{"formula": "Cu1.75In0.25O", "sg": "Pn-3m", "case": "random alloy", "xc": "r²SCAN", "remark": "The cell didn't keep the structure that is given, since its atoms lie 0.33 Å (rms) from their sites and it was strained by 4%, so its values are those of a distorted form", "volume per atom [Å3/atom]": 13.8}
{"formula": "monoclinic I1 Sb1 Se1", "sg": "P2₁/m", "measured": "I1 Sb1 Se1 (Pnma): volume = 31.15 Å³/atom (diffraction)", "xc": "r2SCAN+rVV10", "volume per atom [Å3/atom]": 34.5}
{"formula": "AgGaTeS", "sg": "I4̄2d", "case": "random alloy", "xc": "r2SCAN+rVV10", "volume per atom [Å3/atom]": 25.3}
{"formula": "(Sc₀.₇₅Lu₀.₂₅)₂O₃", "sg": "Ia3̄", "case": "random alloy", "xc": "r²SCAN", "volume per atom [Å3/atom]": 12.4}
{"formula": "β-TaON", "measured": "volume = 10.76 Å³/atom (diffraction)", "xc": "r²SCAN", "volume per atom [Å3/atom]": 10.7}
{"formula": "Nb₂.₄₂₉Hf₂.₅₇₁Te₄", "sg": "I4/m", "case": "random alloy", "xc": "r²SCAN", "volume per atom [Å3/atom]": 23.1}
{"formula": "monoclinic P2 Sr1", "sg": "P2₁/c", "xc": "r²SCAN", "volume per atom [Å3/atom]": 24.5}
{"formula": "cubic Pb3 Sn1 Te4", "sg": "Pm3̄m", "xc": "r2SCAN+rVV10", "volume per atom [Å3/atom]": 33.6}
{"formula": "monoclinic C₇H₆N₄Zn", "sg": "C2/c", "measured": "volume = 12.12 Å³/atom (298 K, diffraction)", "xc": "r2SCAN+rVV10", "volume per atom [Å3/atom]": 11.7}
{"formula": "high-temperature tetragonal La₂CuO₄", "measured": "La2CuO4 (Cmce): volume = 13.58 Å³/atom (diffraction)", "xc": "r²SCAN", "volume per atom [Å3/atom]": 13.5}
{"formula": "In0.933Sc0.067N", "sg": "P63mc", "case": "random alloy", "xc": "r²SCAN", "volume per atom [Å3/atom]": 15.5}
{"formula": "CdMgSe (Cd fraction 0.629)", "sg": "F4̄3m", "case": "random alloy", "xc": "r2SCAN+rVV10", "volume per atom [Å3/atom]": 27.5}
{"formula": "orthorhombic LaHP₂O₇·3H₂O", "sg": "Aea2", "xc": "r2SCAN+rVV10", "volume per atom [Å3/atom]": 10.4}
{"formula": "CuGa₀.₂₅B₀.₇₅S₂", "sg": "I4̄2d", "case": "random alloy", "xc": "r²SCAN", "volume per atom [Å3/atom]": 15.1}
{"formula": "monoclinic Ga1 N1 Sr6", "sg": "C2/m", "xc": "r2SCAN+rVV10", "volume per atom [Å3/atom]": 38.8}
{"formula": "Ge₀.₇₃₈Si₀.₂₆₂O₂", "sg": "P4₂/mnm", "case": "random alloy", "xc": "r²SCAN", "volume per atom [Å3/atom]": 8.9}
{"formula": "Ru₀.₅Ge₀.₅O₂", "sg": "P4₂/mnm", "case": "random alloy", "xc": "r²SCAN", "volume per atom [Å3/atom]": 10.0}
{"formula": "monoclinic Cl7 Hg3 Rb1", "sg": "C2/m", "xc": "r2SCAN+rVV10", "volume per atom [Å3/atom]": 27.1}
{"formula": "orthorhombic O4 Sn1 V1", "sg": "Cmmm", "xc": "r2SCAN+U", "volume per atom [Å3/atom]": 10.9}
{"formula": "monoclinic O4 Ti1 V1", "sg": "C2/m", "xc": "r2SCAN+U", "volume per atom [Å3/atom]": 11.7}
{"formula": "orthorhombic Ba1 Co1 Gd2 O5", "sg": "Immm", "measured": "volume = 14.26 Å³/atom (diffraction)", "xc": "r2SCAN+U", "volume per atom [Å3/atom]": 14.2}
{"formula": "cubic Ga1 In3 P4", "sg": "P4̄3m", "xc": "r²SCAN", "volume per atom [Å3/atom]": 24.3}
{"formula": "Sn₀.₈₈₁Zr₀.₁₁₉O₂", "sg": "P4₂/mnm", "case": "random alloy", "xc": "r²SCAN", "volume per atom [Å3/atom]": 12.2}
{"formula": "Sr₆YMn₀.₇₅Sc₀.₂₅(BO₃)₆", "sg": "P1̄", "case": "random alloy", "xc": "r2SCAN+U", "volume per atom [Å3/atom]": 12.4}